Compound & Space group & System & Functional & Remark & Result & experiment \\
\hline
HgO & I4/mmm & - & r2SCAN+rVV10 & - & intermediate principal plasma energy normalized to the largest 1 & - \\
Rb2AgRhF6 & Fm-3m & - & r2SCAN+rVV10 & - & E$_f$ -2.3 eV per atom & - \\
MgTe & P4/nmm & - & HSE06+D3 & - & magnetic moment per atom 0.0 μB per atom & - \\
TlAgSe & Cmce & - & DFT-HSE06 & - & calculated direct band gap 1.13 eV & - \\
Cd$_5$Se$_4$I$_2$ & P$\bar{4}$m2 & - & optB86b-vdW & - & density ρ 5.32 g/cm³; energy above the convex hull of competing phases 7 meV per atom & - \\
K$_2$Al$_2$Sb$_2$O$_7$ & P$\bar{3}$m1 & - & DFT-HSE06 & - & calculated bandgap 4.5 eV & - \\
KNaSb$_2$S$_4$ & P2$_1$ & - & r2SCAN+rVV10 & - & V/N 26 Å³/atom & - \\
GaBN$_2$ & R$\bar{3}$m & - & DFT-r2SCAN & - & DOS effective mass of electrons m$_{de}$ 1.125 m0; electron effective mass in the lightest direction 0.436 m0; electron effective mass in the heaviest direction 0.559 m0; minimum vertical separation between the two lowest conduction bands near the CBM 4.48 eV; DOS effective mass m$_d$* for holes 3.791 m0; hole effective mass in the lightest direction 0.635 m0 & - \\
Ge(SeO$_3$)$_2$ & P2$_1$/c & - & r2SCAN, of the electrons alone, at long wavelengths & - & RI 1.825; Δn 0.124 & - \\
gamma-lithium iron(III) oxide & - & - & a learned potential, Reuss's bound at 300 K, on a structure that the potential relaxed and DFT didn't & - & bulk modulus in the Reuss approximation at 300 K computed with a machine-learned force field 123.2 GPa & LiFeO2 (disordered rock salt, Fm-3m): bulk modulus 152.8 GPa (300 K, synchrotron powder XRD) \\
pyrite-type rhodium diselenide & Pa$\bar{3}$ & - & phonons alone in PBEsol, at 300 K & - & electronic mean free path ℓ at T = 300 K 2.8 nm & - \\
Ba$_2$Ge$_3$AsF$_2$ & P4mm & wavelength: 633, thickness: 10 & DFT-PBEsol & - & CIELAB chroma 4; α$_{sol}$ (flat surface) 53 %; daylight transmission through a film of thickness 10 nm 51 %; width of the spectral range with hyperbolic behavior 0.69 eV & - \\
K$_2$In$_2$Al$_3$F$_{13}$ & P2/m & - & r2SCAN+rVV10 & - & V/N 15 Å³/atom & - \\
Na$_3$H(OH)$_2$ & Cm & - & DFT-r2SCAN & - & shear modulus G 20.8 GPa; Young's modulus E 51.5 GPa & - \\
CsNbMoO$_6$ & Ima2 & - & r2SCAN with independent particles and HSE06's gap, at long wavelengths & - & long-wavelength birefringence in the independent-particle approximation 0.149; n(0) (IPA) 2.14 & - \\
PtZnSn & F$\bar{4}$3m & wavelength: 633, thickness: 10 & PBEsol, for the best-conducting or the mean polarisation & above a zero of ε1 at 2.59 eV that is too damped to count & lowest plasmon energy ħω_p (highest-conductivity or averaged polarization) 14.30 eV & - \\
thallium antimony sulfide (TlSbS$_2$) & R3 & - & DFT-r2SCAN & - & highest hole effective mass in any crystal direction 0.83 m0; DOS effective mass m$_d$* for holes 2.16 m0; energy separation between the highest and second-highest valence bands at the VBM k-point 0.24 eV; minimum VB1–VB2 splitting over states near the VBM 0.01 eV; maximum electron or hole effective mass over all directions 0.83 m0 & - \\
CuGa2Si2As5 & P1 & - & DFT-HSE06 & - & magnetic moment per atom 0.0 μB per atom & - \\
InTeBr & Pnnm & - & r2SCAN+rVV10 & - & highest hole effective mass in any crystal direction 1.68 m0; energy separation between the highest and second-highest valence bands at the VBM k-point 0.19 eV; minimum interband spacing to the next-higher band over near-edge electron states 0.46 eV; minimum VB1–VB2 splitting over states near the VBM 0.00 eV; average in-plane m$_e$* 0.21 m0 & - \\
Na2Tl & P-3m1 & - & DFT-r2SCAN & - & V/N 28 Å³/atom & Na2Tl (C2221): volume 30.14 Å³/atom (diffraction) \\
NH$_4$NO$_2$ & Imm2 & - & HSE06+D3 & - & calculated direct band gap 4.57 eV; density ρ 1.24 g/cm³; energy above the convex hull of competing phases 406 meV per atom & NH4NO2 (solid): density 1.69 g/cm³ (printed as specific gravity) \\
Rb$_2$Na$_4$Zn$_2$O$_5$ & C2/m & - & DFT-r2SCAN & - & E$_f$ -1.4 eV per atom & - \\
K$_2$TlAlS$_4$ & I$\bar{4}$ & - & DFT-r2SCAN & - & hole effective mass in the lightest direction 1.00 m0; highest hole effective mass in any crystal direction 2.51 m0; DOS effective mass m$_d$* for holes 1.58 m0; energy separation between the highest and second-highest valence bands at the VBM k-point 0.48 eV; minimum VB1–VB2 splitting over states near the VBM 0.39 eV; energy separation between the VBM and the opposite-spin valence band edge 0.00 eV & - \\
Ba3Mg8Ge6 & I4/mmm & - & DFT-r2SCAN & - & E$_f$ -0.5 eV per atom & - \\